Calculated properties

HSE06 hybrid DFT gives the (11$\bar{2}$0) face of Al$_3$P$_2$As in No. 156 (film thickness 9.9 Å) an ionization potential (IP) of 6.04 eV.
HSE06@PBE gives a two-dimensional crystal of rhombohedral bismuth(III) iodide (thickness of 2 layers) an ionization potential (IP) of 6.90 eV. Experimentally, BiI3 (R-3) has an ionisation energy of 6.3 eV (film, ultraviolet photoelectron spectroscopy).
DFT (PBE) predicts that the (010) surface of AlNbO4 in Cmmm (13.2 Å film) has an ionization potential (IP) of 7.05 eV.
HSE06@PBE predicts that a sheet of SnGeSe2 in Pmc21 (3 layers) (remark: doubtful) has an ionization potential (IP) of 4.98 eV.
PBE+D3(BJ) gives a 2D slab of Sb2SSeTe in Pm, monoclinic (3-layer) (remark: doubtful) an ionization potential (IP) of 4.47 eV.
DFT (PBE) predicts that a two-dimensional crystal of ordered Hf$_{0.5}$Zr$_{0.5}$Te$_{0.25}$Se$_{0.75}$S has an ionization potential (IP) of 5.46 eV.
HSE06@PBE gives the (10$\bar{1}$0) face of ordered Ge$_{0.75}$Si$_{0.25}$ in No. 186 (H-terminated 6.9 Å slab) an ionization potential (IP) of 4.91 eV.
PBE+D3(BJ) predicts that the (100) face of Ga$_3$As$_2$Sb in No. 119 (film thickness 8.2 Å) has an ionization potential (IP) of 4.64 eV.